MnTiF7 (manganese titanium fluoride) [C2/c] by r²SCAN+U -> ρ_calc 3.01 g/cm³
NH4FeCl3 [Cm] by r²SCAN+rVV10 -> total magnetic moment per atom 0.44 μ_B/atom
FeRuSi (iron ruthenium silicide) [P3m1] by r²SCAN+rVV10 -> atomic volume 11.9 Å3/atom
UTa4N4 [I4/m] by DFT-r2SCAN -> atomic volume 12.6 Å3/atom
V2Mo3O14 (vanadium molybdenum oxide) [P-1] by a learned potential, on a structure that the potential relaxed and DFT didn't -> MLIP-relaxed volume (no DFT relaxation) 13.09 Å3/atom, ΔEf with both energy and relaxation from an ML potential instead of DFT -2.030 eV per atom, MLIP energy above competing phases (MLIP-relaxed structure, no DFT relaxation) 61 meV per atom
CuAl2Cl7 [P-421m] by r²SCAN+rVV10 -> atomic volume 27.8 Å3/atom
P4O6S2 [C2/c] by r²SCAN+D4 -> atomic volume 18.0 Å3/atom
SrAlPbH [R-3m] by r²SCANh -> atomic volume 24.6 Å3/atom
intermetallic Ti6ZnGa [Fm-3m] by DFT-r2SCAN -> E_f -0.24 eV per atom
CaEu3PdN2 (calcium europium palladium nitride) [R3m] by DFT-r2SCAN (remark: the magnetic order is undecided) -> total magnetic moment per atom 0.00 μ_B/atom
CuMg2O3 (copper magnesium oxide) [C2/c] by DFT-r2SCAN -> maximum altermagnetic spin splitting 0.34 eV, average altermagnetic (AM) splitting of opposite-spin bands 0.090 eV, energy of the lowest non-altermagnetic order relative to the lowest altermagnetic order 0.1 meV per magnetic atom
orthorhombic GdFeO3 by DFT-PBE -> E_f -2.38 eV per atom [experiment: formation enthalpy = -1370 kJ/mol (compiled experimental thermochemistry)]